Calculated properties

In₅GaSe₆, freestanding sheet, in-plane strain: +1.2%, biaxial by TPSS → calculated minimum vertical band gap 1.471 eV
rock-salt rubidium hydride by r2SCAN → reciprocal of the direction-averaged inverse hole effective mass 0.992 m0
RbO₃Br (R3m) by LDA → calculated energy band gap 3.9 eV
CaCdCl₄, freestanding sheet, uniaxially strained in-plane by -1.5%, normal to a shortest lattice vector by revPBE+D3 → calculated minimum vertical band gap 4.258 eV
HfZrSn₂O₈ (C2/m) by PBE → reciprocal of the direction-averaged inverse hole effective mass 1.775 m0
CoSeO₃F (P2₁/c) by PBE+U → magnetic moment per atom 0.0 μB/atom
CsTlPb₂F₆ (R3) by HSE06@PBE → calculated minimum vertical band gap 5.084 eV
wurtzite zinc sulphide by GW (G₀W₀@PBE) → calculated minimum vertical band gap 3.183 eV; vs observed: band gap 3.91 eV (2H, 2 K, gap at Gamma)
NaCl-type cesium fluoride by PW91 → calculated energy band gap 5.6 eV; vs observed: band gap 9.8 eV (single crystal, direct)
CdHgAsBr (R3m) by PBE → atomic volume 33 Å³ per atom
RuNiCu (P3m1) by PET-OMat-S (machine-learned potential) → elastic constant C44 76.61 GPa, VRH Poisson's ratio 0.299, isotropic aggregate VP 5.654 km/s, transverse sound velocity vt of the polycrystalline aggregate 3.030 km/s, Debye characteristic temperature from elastic data 435.9 K
Pb₄SSe₂Te (R3m) by PBE → atomic volume 31 Å³ per atom
Li₂TaSbO₆ (R3) by RPBE → effective mass of electrons 0.70 m0
anatase-type zirconium dioxide, uniaxial ε_[001] = +3%, ε⊥ = 0 by GW (G₀W₀@PBEsol) → calculated energy band gap 5.8 eV; vs observed: unstrained ZrO2 (phase not stated): band gap 5.8 eV (indirect)
Cr₂OSI₂ (Pmm2), at 1 GPa by r2SCAN+rVV10 → largest local magnetic moment (spin contribution) 3.097 μB
GaInAsSb (P3m1) by PET-OMAD-S (machine-learned potential) → bulk modulus K 51 GPa
In₆N₅P (P3m1) by PBEsol → formation enthalpy 0.0 eV per atom
CoNi₂Fe₂ (I4/mmm) by PBE → average DOS within approximately ±0.2 eV of the Fermi level 0.677 states/eV per atom, spin polarisation near the Fermi level -55.60 %, largest local magnetic moment (spin contribution) 2.799 μB, Drude plasma energy ħω_p averaged over directions 5.637 eV, ħω_p,ab 5.681 eV, bare c-axis plasma frequency ωp,c 5.547 eV
WMo₂VSe₈ (P-6m2) by PBE+D3(BJ) → atomic volume 20 Å³ per atom
Ti₂Cl₃Br₃, freestanding sheet by LDA (remark: doubtful) → E_vac − EF 5.2 eV
ScInGaN₃ (I4mm) by SevenNet-l3i5 (machine-learned potential) → atomic volume 12 Å³ per atom
Ag2Li3F5 (I4/mmm), at 4.5 GPa by LDA (remark: doubtful) → average DOS within approximately ±0.2 eV of the Fermi level 0.221 states/eV per atom
CdSnS₂ (R3m) by PET-OMAD-S+D3(BJ) (machine-learned potential) → softest optical mode frequency at q = 0 (negative if unstable) 43.91 1/cm
rhombohedral potassium niobium oxide (R3m) by PET-MAD-S 1.6+D3(BJ) (machine-learned potential) → atomic volume 13 Å³ per atom; vs observed: KNbO3 (P4mm): volume 12.98 Å³/atom (diffraction)
TaVO₅ (P2₁/m), +1.2% [100]/[010] shear strain by optB88-vdW (remark: doubtful: the cell may not be fully relaxed) → reciprocal of the direction-averaged inverse hole effective mass 2.645 m0
Cs2Pb2Cl3Br3 (P-4m2) by PBEsol+D3 → effective mass of electrons 0.21 m0
LuIn₂Bi₂As (P-6m2) by r2SCAN+rVV10 → atomic volume 36 Å³ per atom
cubic STO (Pm-3m) by PBE → bulk modulus K 170 GPa; vs observed: bulk modulus 174.1 GPa (adiabatic)
monoclinic sodium hydroxide, (010) biaxial strain, ε = +0.75% by PBEsol → softest optical mode frequency at q = 0 (negative if unstable) -343.5 1/cm, average ε∞ 2.433, mean long-wavelength refractive index 1.560; vs observed: unstrained NaOH (orthorhombic, Cmcm): refractive index 1.457 (at 589 nm, least principal value)
Cd₃PBi (P3m1), at 2 GPa by revPBE+D3(BJ) → atomic volume 23 Å³ per atom
GaBNAs (P-6m2) by LDA → atomic volume 15 Å³ per atom
Mn₆IrPt (P-6m2) by PBE → atomic volume 12 Å³ per atom